{"compound": "La4MnPdN4", "space_group": "Cmmm", "method": "HSE06", "theoretical Eg [eV]": 0.00}
{"compound": "K4NiPdTe4", "space_group": "C2/m", "method": "GW (G0W0 from r²SCAN)", "theoretical Eg [eV]": 1.12}
{"compound": "CaCu2O3", "space_group": "Pmmn", "system": "uniaxial strain ∥ [100]: +3%, transverse dimensions constant", "method": "r2SCAN", "mean NN distance [angstrom]": 1.927, "shortest Cu nearest-neighbour distance [angstrom]": 1.851, "first-shell Cu bond distance (max.) [angstrom]": 2.101}
{"compound": "LaPdAl", "space_group": "C2/m", "method": "PBEsol", "mean density of states in a window of roughly ±0.2 eV centred on EF [states/eV per atom]": 0.506, "shear modulus (VRH average) [GPa]": 32.84, "aggregate Young's modulus Y (VRH) [GPa]": 85.87, "ν_VRH": 0.307, "longitudinal wave speed cL in a polycrystal [km/s]": 4.191, "polycrystalline shear wave velocity [km/s]": 2.210}
{"compound": "In3GaAlSb5", "space_group": "Imm2", "method": "PBEsol", "theoretical Eg [eV]": 0.00}
{"compound": "C6H10S2", "space_group": "P21/c", "system": "(001) biaxial strain, ε∥ = +1.5%, ε⊥ = 0", "method": "r²SCAN+D3(BJ)", "remark": "doubtful", "effective mass of electrons [m_e]": 0.88}
{"compound": "AgGaS2", "space_group": "P3m1", "observed": "AgGaS2 (I-42d): shear modulus = 19 GPa, Young's modulus = 52 GPa; AgGaS2 (chalcopyrite, I-42d): band gap = 2.76 eV", "method": "HSE06", "theoretical Eg (direct) [eV]": 2.123, "shear modulus (VRH average) [GPa]": 16.09, "aggregate Young's modulus Y (VRH) [GPa]": 45.20, "C11 [GPa]": 100.1, "C12 [GPa]": 74.36, "C13 [GPa]": 47.80}
{"compound": "CsLaSeTe", "space_group": "R3m", "system": "on the lattice of CsLaSTe", "method": "HSEsol", "theoretical Eg (direct) [eV]": 2.646}
{"compound": "C6H4N2O4", "space_group": "P21/c", "system": "at p = 4.5 GPa", "observed": "C6H4N2O4 (P21/c) at ambient pressure: volume = 10.42 Å³/atom (diffraction)", "method": "rVV10", "average volume per atom [A^3/atom]": 8.7}
{"compound": "Cd2Zn3S2Se3", "space_group": "Imm2", "method": "WC", "average volume per atom [A^3/atom]": 23.6}
{"compound": "ZrMnGaC", "space_group": "P-6m2", "method": "MACE-MPA-0 (machine-learned potential)", "E_form [eV per atom]": -0.36}
{"compound": "clinocervantite (SbO2)", "observed": "SbO2 (phase not stated): optical gap = 2.95 eV (UV spectroscopy)", "method": "M06-HF", "theoretical Eg [eV]": 10.04}